{"formula": "Ga2In2PSb3", "sg": "R-3m", "xc": "r²SCAN", "cell volume per atom [Å³ per atom]": 24}
{"formula": "alpha-trisilicon tetranitride", "case": "Si-site Au (AuSi) (site 2 of 2), 1/12 substitution", "experimental value": "undoped Si3N4 (P31c): optical gap = 5.6 eV (powder, diffuse reflectance edge)", "xc": "HSE06", "theoretical largest gap near EF [eV]": 1.902, "theoretical E_LUMO − E_HOMO [eV]": 0.000, "total spin magnetic moment of the cell [Bohr magnetons]": 1, "max. atomic spin moment ms [Bohr magnetons]": 0.419}
{"formula": "LiAlTe2", "sg": "I-42d", "xc": "HSE06", "theoretical minimum direct band gap [eV]": 3.126}
{"formula": "In4P2AsSb", "sg": "I-4", "case": "Ge substituting for As, 1 in 5", "xc": "r2SCAN+D3(BJ)-ATM", "remark": "doubtful", "substitution energy E_sub [eV]": 1.4}
{"formula": "Sc3Pt2", "case": "(10-10) film, about 12 Å thick", "xc": "WC+SOC", "electronic density of states near the Fermi level (within about 0.2 eV) [states/eV per atom]": 0.806}
{"formula": "AlInBSb3", "sg": "Cm", "case": "(010) facet, 4.2 Å thick layer", "xc": "r²SCAN", "average nearest-neighbor distance [Å]": 2.391, "slab thickness between the outermost nuclei [Å]": 2.758, "separation of the closest pair of atoms [Å]": 2.209}
{"formula": "Bi2Ir", "sg": "C2/m", "case": "(001) facet, 5.8 Å thick layer", "xc": "vdW-DF-C09", "remark": "doubtful: the cells may differ in a second way, such as a distortion that only some of them made, so their differences needn't come from the stated change", "electronic density of states near the Fermi level (within about 0.2 eV) [states/eV per atom]": 0.679}
{"formula": "Cu8ZrMg3", "sg": "P3m1", "case": "Cu-site Co (CoCu) (site 1 of 4), 1/24 substitution", "xc": "HSE06", "substitution energy E_sub [eV]": 0.2}